HfZrBi2Br2, sheet by MS2 → density of states within about 0.2 eV of the Fermi level 0.496 states/eV per atom
ordered PbGe<sub>2.5</sub>Si<sub>2.5</sub> (P3m1), (0001) biaxial strain, ε = +1.6% by DFT (r2SCAN) → volume 24.9 Å³ per atom
fcc Co by DFT (PBEsol) → density 9.447 g/cm³, mean distance to the nearest neighbour 2.447 Å, lattice constant a 3.460 Å, mean distance from the Co site to its 12 nearest neighbours 2.447 Å [experiment: density 8.8 g/cm³ (fcc, 298 K), a = 3.554 Å (fcc, powder, in Co-W compact annealed at 800 C, X-ray diffraction)]
LiPd<sub>2</sub>Sn (Fm-3m) by r2SCAN+rVV10 → computed band gap 0.00 eV
ordered MoSe<sub>1.5</sub>S<sub>0.5</sub>, free-standing 2D crystal by DFT (LDA) (remark: doubtful) → electron affinity 4.23 eV
CuGaW<sub>2</sub>O<sub>8</sub> (P2), +1.5% [001]/[010] shear strain by DFT (PBEsol) → mean distance to the nearest neighbour 1.889 Å, shortest distance from Cu to its first shell of neighbours 2.035 Å, longest distance from Cu to its first shell of neighbours 2.201 Å
VFe (Pm-3m), -1% biaxial strain in the (001) plane by PET-OMat-S (machine-learned potential) → volume 11.9 Å³ per atom [experiment: unstrained VFe (Pm-3m): volume 12.32 Å³/atom (diffraction)]
ordered In<sub>0.5</sub>Ga<sub>0.5</sub>N (R3m) by GW (G0W0 from PBE) → computed smallest direct gap 0.805 eV [experiment: In0.5Ga0.5N (alloy, wurtzite, P63mc): band gap 1.75 eV (film, 295 K, optical absorption)]
NiCu<sub>8</sub>Al<sub>3</sub> (I-4m2) by DFT (PBE) → density of states within about 0.4 eV of the Fermi level 0.352 states/eV per atom
6H-CdI<sub>2</sub> (P-3m1), (0001) biaxial strain, ε = -1.5% by PBE+D3(BJ) → lowest optical phonon at the zone centre (negative if imaginary) 13.44 cm⁻¹
CaZrO<sub>3</sub> (Cm) by DFT (PBEsol) → mean electron mass 1.17 electron masses
TiWRuPt (P4mm) by DFT (PBE) → lowest optical phonon at the zone centre (negative if imaginary) 97.16 cm⁻¹
Sc2PbS4 (Pnma), -1.2% biaxial strain in the (001) plane by PBE0 → computed smallest direct gap 3.331 eV
LuAlO<sub>3</sub> (R32) by DFT (LDA) → static permittivity 15.1 [experiment: LuAlO3 (hexagonal): static permittivity 10 (film, accumulation capacitance)]
CdSeMoO<sub>6</sub>, free-standing 2D crystal by DFT (LDA) → computed smallest direct gap 3.262 eV
HgBr (I4/mmm), -0.8% strain applied along the [100] axis by r2SCAN+D3(BJ) → mean electron mass 0.35 electron masses
TiNb<sub>2</sub>N<sub>3</sub> (P-3m1) by PET-OMAD-S (machine-learned potential) (remark: without LO-TO splitting) → top optical phonon 592 cm⁻¹
CaPd<sub>5</sub> (P6/mmm), +2.25% [11-20]/[0001] shear strain by DFT (PBEsol) → computed band gap 0.00 eV
Mo3ReS8 (Imm2), -1.5% biaxial strain in the (010) plane by GFN1-xTB (tight binding) (remark: doubtful: it relaxed to a cell whose proportions differ from the given one's by over 8%) → density of states within about 0.4 eV of the Fermi level 0.228 states/eV per atom, energy relative to the unstrained cell 4.669 meV/atom, mean in-plane stress, positive in tension -2.775 GPa
MgZnSe2 (P3m1), +0.8% biaxial strain in the (0001) plane by DFT (PBE) → lattice constant a 4.180 Å, lattice constant c 6.748 Å, density 4.027 g/cm³, mean distance to the nearest neighbour 2.520 Å, shortest distance from Zn to its first shell of neighbours 2.488 Å, longest distance from Zn to its first shell of neighbours 2.536 Å
ordered In<sub>0.5</sub>Ga<sub>0.5</sub>Bi (P-4m2) by DFT (LDA) → lowest optical phonon at the zone centre (negative if imaginary) 23.76 cm⁻¹
ZnGeNAs (P3m1), at 2.5 GPa by PBE+D3 → computed band gap 0.00 eV
ordered Sn<sub>0.5</sub>Si<sub>0.25</sub>Ge<sub>0.25</sub>O<sub>2</sub> (I-4) by rigid-ion Morse (force field) → volume 10.5 Å³ per atom
ordered Ti<sub>0.5</sub>Zr<sub>0.5</sub>Se<sub>2</sub> (Imma) by DFT (PBE) → volume 24.7 Å³ per atom [experiment: Ti0.5Zr0.5Se2 (P2/m): volume 23.13 Å³/atom (diffraction)]
Cs4HFBr2 (Cmmm), -3.6% biaxial strain in the (010) plane by DFT (PBE) → mean electron mass 0.73 electron masses
HfTi3Nb2N6 (P3m1) by DFT (PBEsol) → volume 10.1 Å³ per atom
Pt2Ge (P63/mmc), at 20 GPa by MACE-MPA-0 (machine-learned potential) → volume 14.4 Å³ per atom
Hf<sub>2</sub>WC<sub>3</sub> (I4/mmm) by PET-OMat-S (machine-learned potential) → elastic constant C44 156.9 GPa, Poisson's ratio (Hill average) 0.220, longitudinal speed of sound in a polycrystal 6.042 km/s, transverse speed of sound in a polycrystal 3.622 km/s, elastic Debye temperature 524.9 K
TaNbO4 (Cmmm) by DFT (PBE) → volume 12.2 Å³ per atom
ZnSnO<sub>3</sub> (R3c), +3% equibiaxial strain in (0001), other strain components zero by DFT (LDA) (remark: doubtful) → mean electronic relative permittivity 5.886, long-wavelength refractive index (mean over directions) 2.426
SnSi<sub>3</sub>CGe<sub>3</sub> (Cm), +2% strain applied along the [100] axis by DFT (PBEsol) → volume 19.5 Å³ per atom
ordered Ba<sub>0.5</sub>Sr<sub>0.5</sub>Zr<sub>0.5</sub>Ti<sub>0.5</sub>O<sub>3</sub> (Pmm2) by DFT (PBEsol) → lattice constant a 5.694 Å, lattice constant b 5.702 Å, lattice constant c 4.143 Å, density 5.680 g/cm³, mean distance to the nearest neighbour 2.109 Å